First-principles data

With r²SCAN, we obtain for a (011̄2)-oriented NbMo₄ surface (R3̄m, No. 166) a surface formation energy of 3.18 J m-2.

Calculations on TiOS (P2₁3, No. 198) with r²SCAN yield a volume per atom of 13.2 Å³ per atom.

Calculations on a (102̄)-oriented HfSe₃ surface (P2₁/m, No. 11) with r²SCAN+rVV10 yield a surface formation energy of 0.37 J m-2.

With r²SCAN, we obtain for CaPdCd₂ (Pnma, No. 62) a volume per atom of 22.3 Å³ per atom.

With HSE06, we obtain for In₅As₃Se₃ (Cm, No. 8) a computed VBM–CBM gap of 0.99 eV.

Calculations on Cu₂ZnGeTeS₃ (Cm, No. 8) with HSE06 yield a HSE06 lattice thermal conductivity in the a direction at 300 K from the phonon BTE of 6.61 W/mK, a b-axis lattice thermal conductivity at 300 K (HSE06, phonon BTE) of 5.33 W/mK, a lattice thermal conductivity along the c axis at 300 K (BTE, HSE06) of 5.98 W/mK, a phonon mean-free-path at a normalised accumulated thermal conductivity of 0.5 at 300 K (Peierls–Boltzmann equation, HSE06) of 131.6 nm, a direction-averaged LTC in the isotopically pure limit at 300 K (phonon BTE at the HSE06 level) of 5.97 W/mK and a Γ_4ph/Γ_total of heat-carrying modes (300 K, BTE, HSE06) of 13.8 %.

With HSE06, we obtain for CaIn₂P₂ (P6₃/mmc, No. 194) a minimum direct CB1–CB2 splitting near the CBM (HSE06, up to 5 eV) of 0.12 eV.

Calculations on La₃InTe₆ (P2₁2₁2, No. 18) with r²SCAN+rVV10 yield a volume per atom of 33.3 Å³ per atom.

Calculations on Ga₄GeSb₂Te (I4̄, No. 82) with r²SCAN+rVV10 yield a magnetic moment of 0.00 μB per atom.

With Boltzmann equation in r²SCAN+U, we obtain for WSi₂O₆ (C2/c, No. 15) (remark: without scattering by spins) a κ_L,max/κ_L,min (r2SCAN+U, 300 K) of 1.83, a lattice thermal conductivity κ_l along the lowest-conductivity direction, calculated with r²SCAN+U at 300 K of 4.22 W/mK and a directionally averaged κ_L at 300 K (BTE, r2SCAN+U) of 5.69 W/mK.

Calculations on MgZnO₂ (Pna2₁, No. 33) with HSE06 yield a computed VBM–CBM gap of 3.89 eV. Experimentally, MgZnO2 (alloy, P63mc) has a band gap of 4.5 eV (film).

With r²SCAN, we obtain for a (112̄1)-oriented Zr₆ON₂ surface (P3̄1m, No. 162) an electron work function of 3.68 eV.

Calculations on Sr2La2Cu3FeO10 (Pbam) with r²SCAN+U yield a bulk modulus B_0 of 143 GPa.

With r²SCAN, we obtain for NaSrZrSbO₆ (F4̄3m, No. 216) an electronic dielectric permittivity ε_el (r2SCAN meta-GGA) of 3.80.

With r²SCAN, we obtain for Ti₃Co₄Zn (R3̄m, No. 166) a maximum magnetic moment on an individual atom of 1.16 μ_B, a volume magnetization μ_0M of 0.23 T, a modulus of the electron spin polarization P(E_F) of 96 % and a magnetic energy difference ΔE = E_other − E_FM (lowest-energy other order) of 18 meV per magnetic atom.

Calculations on Ho₃ONSe₂ (C2/m, No. 12) with r²SCAN+rVV10 (remark: 4f moments left out) yield a magnetic moment of 0.00 μB per atom.

Calculations on pyrochlore Y2Ge2O7 (Fd-3m) with Boltzmann equation in the hybrid HSE06 yield a HSE06 BTE fraction of phonon thermal conductivity arising from intermode tunneling at 300 K of 9.60 %, a lattice thermal conductivity anisotropy ratio κ_max/κ_min at 300 K (BTE, HSE06) of 1.00, a smallest eigenvalue of κ_lat (HSE06, phonon BTE, T = 300 K) of 6.39 W/mK, a mean ratio of phonon linewidth to phonon frequency at 300 K from the Boltzmann equation with HSE06 force constants of 2.46 %, an average lattice thermal conductivity at 300 K from the Boltzmann transport equation (HSE06) of 6.39 W/mK and an average lattice thermal conductivity at 300 K for a grain size of 20 nm (HSE06) of 2.8 W/mK.

Calculations on the (11-20) surface of HgAlSbTe (R3m) with r²SCAN+rVV10 yield an ionisation energy of 5.13 eV.

Calculations on CuHg₂AlTe₄ (I4̄, No. 82) with HSE06 yield a heat of formation of -0.40 eV per atom.

Calculations on Zr₅Ge₄ (P4₁2₁2, No. 92) with r²SCAN yield a shear modulus G of 78 GPa and a tensile modulus of 195 GPa.

With r²SCAN, we obtain for Mn6Co5Ge (Pmmm) a volume per atom of 12.0 Å³ per atom.

With r²SCAN, we obtain for HfMoP (P6̄2m, No. 189) a bulk modulus B_0 of 216 GPa.

Calculations on FeCo₄Ga (C2/m, No. 12) with r²SCAN yield a hyperbolic window width ΔE of 0.00 eV, a CIELAB chroma of 5, a color coordinate L* of 78.9, a CIELAB red–green component of 3, a b* of 4 and a smallest eigenvalue of the plasma frequency tensor of 5.79 eV.

With PBEsol, we obtain for HfBe2 (P6/mmm) a volume per atom of 12.8 Å³ per atom.

With r²SCAN, we obtain for ZnAlON (Pca2₁, No. 29) (temperature: 300) a lattice thermal conductivity κ_L in the c direction at 300 K from the phonon BTE with the r2SCAN functional of 31.60 W/mK and a r2SCAN isotope effect P = (κ_pure − κ_nat)/κ_nat on the lattice thermal conductivity at 300 K of 4.37 %.

With r²SCAN, we obtain for a (011̄8)-oriented Mg₂Pd₄AlSn surface (R3̄m, No. 166) an electron work function of 4.33 eV.

Calculations on NaLi₂Ag₂ (P4/mmm, No. 123) with time-dependent r²SCAN yield a main EELS peak energy (TDDFT) of 8.3 eV.

With r²SCAN+U, we obtain for Pr2NiTiO6 (P21/c) a ρ of 6.67 g/cc and a decomposition energy (negative if stable) of -31 meV/atom.

Calculations on NiRu₃Al₄ (Im3̄m, No. 229) with r²SCAN yield a magnetic moment of 0.00 μB per atom.

Calculations on a (001)-oriented Ag₂HgSiSe₄ surface (I4̄2m, No. 121) with r²SCAN+rVV10 (remark: may be polar) yield a surface formation energy of 1.05 J m-2.

With r²SCAN, we obtain for Hf₂Pd₉Hg (P4/mmm, No. 123) a magnetic moment of 0.00 μB per atom.

With r²SCAN, from the Fermi surface, we obtain for Ti3Re (Immm) an average plasma frequency of 3.87 eV.